Calculated properties

Calculations on Cd3SeTe2 (P63mc, hexagonal) with HSE06 hybrid DFT yield a calculated width of the largest electronic gap close to E_F of 1.144 eV and a calculated gap between the highest occupied and lowest unoccupied levels of 1.144 eV. Calculations on Fe substituting for Sc (site 3 of 3) in B-type Sc2O3 (C2/m) (1 in 12) with DFT (PBEsol) yield a calculated width of the largest electronic gap close to E_F of 0.787 eV and a calculated gap between the highest occupied and lowest unoccupied levels of 0.787 eV. In experiments on undoped Sc2O3 (Ia-3), the band gap is 6.0 eV (approximate). Calculations on a neutral C vacancy (site 2 of 6) in TiSi2C3 (Cm) (48-atom cell) with HSE06 hybrid DFT yield a calculated width of the largest electronic gap close to E_F of 0.853 eV, a calculated gap between the highest occupied and lowest unoccupied levels of 0.853 eV, a net magnetic moment of the simulation cell (spin only) of 2 Bohr magnetons and a largest atomic spin magnetic moment of 0.444 Bohr magnetons. With DFT (PBEsol), we obtain for Mo substituting for Mg in Mg3N2 (Ia-3) (1 in 24) a calculated width of the largest electronic gap close to E_F of 1.154 eV and a calculated gap between the highest occupied and lowest unoccupied levels of 0.000 eV. As measured, undoped Mg3N2 (anti-bixbyite, Ia-3) has a band gap of 2.8 eV. Calculations on Rb2CdZn2O4 (C2/m) with r2SCAN+D3(BJ)-ATM yield a calculated width of the largest electronic gap close to E_F of 1.716 eV and a calculated gap between the highest occupied and lowest unoccupied levels of 1.716 eV. Calculations on a Cl dopant on a Se site (site 2 of 10) in a sheet of Hf3ZrTiSe10 (1/20 substitution) with r2SCAN meta-GGA yield a calculated width of the largest electronic gap close to E_F of 0.830 eV and a calculated gap between the highest occupied and lowest unoccupied levels of 0.000 eV. With HSE06 hybrid DFT, we obtain for a Bi dopant on an Al site (4-fold site) in sillimanite (Al2SiO5) (1/16 substitution) a calculated width of the largest electronic gap close to E_F of 5.002 eV and a calculated gap between the highest occupied and lowest unoccupied levels of 5.002 eV. In the lab, undoped Al2SiO5 (Pnma) shows a band gap of 9.1 eV (single crystal, XPS valence edge plus core-level electron energy loss onset). With r2SCAN+D3(BJ), we obtain for RbK2Ag3Sb2 (R-3m, rhombohedral) a calculated width of the largest electronic gap close to E_F of 1.445 eV and a calculated gap between the highest occupied and lowest unoccupied levels of 1.445 eV. With DFT (PBEsol), we obtain for MgPbSSe (P-6m2, hexagonal) a calculated width of the largest electronic gap close to E_F of 0.676 eV and a calculated gap between the highest occupied and lowest unoccupied levels of 0.676 eV. With HSE06 hybrid DFT, we obtain for LiH3N3C3O3Cl (R3m, rhombohedral) a calculated width of the largest electronic gap close to E_F of 6.412 eV and a calculated gap between the highest occupied and lowest unoccupied levels of 6.412 eV. Calculations on Ga5AlN5As (P3, trigonal) with DD-RSH-CAM+SOC yield a calculated width of the largest electronic gap close to E_F of 2.586 eV and a calculated gap between the highest occupied and lowest unoccupied levels of 2.586 eV. Calculations on a Cd dopant on a Si site (site 2 of 2) in SiO2 (Ibam, orthorhombic) (x_Cd = 16.7%) with DFT-LDA yield a calculated width of the largest electronic gap close to E_F of 3.523 eV and a calculated gap between the highest occupied and lowest unoccupied levels of 0.000 eV. In the lab, undoped SiO2 (quartz, P3121) shows a band gap of 9.0 eV (approximate). With HSE06 hybrid DFT, we obtain for a Cs dopant on a K site in KHO (P21/c, monoclinic) (1/24 substitution) (remark: doubtful: the cells may differ in a second way, such as a distortion that only some of them made, so their differences needn't come from the stated change) a calculated width of the largest electronic gap close to E_F of 5.394 eV and a calculated gap between the highest occupied and lowest unoccupied levels of 5.394 eV. Calculations on Cu4Zn2Sn2CSe7 (P1, triclinic) (closely spaced impurity pair) with HSE06 hybrid DFT yield a calculated width of the largest electronic gap close to E_F of 0.251 eV and a calculated gap between the highest occupied and lowest unoccupied levels of 0.000 eV. Calculations on a neutral Sc vacancy in LuScB2O6 (R-3, rhombohedral) (supercell of 40 atoms) with r2SCAN meta-GGA yield a calculated width of the largest electronic gap close to E_F of 4.372 eV and a calculated gap between the highest occupied and lowest unoccupied levels of 0.000 eV. Calculations on Se substituting for Al in β-Al2TiO5 (Cmcm) (1 in 12) with HSE06 hybrid DFT yield a calculated width of the largest electronic gap close to E_F of 2.036 eV, a calculated gap between the highest occupied and lowest unoccupied levels of 1.521 eV, a net magnetic moment of the simulation cell (spin only) of 1 Bohr magnetons and a largest atomic spin magnetic moment of 0.713 Bohr magnetons.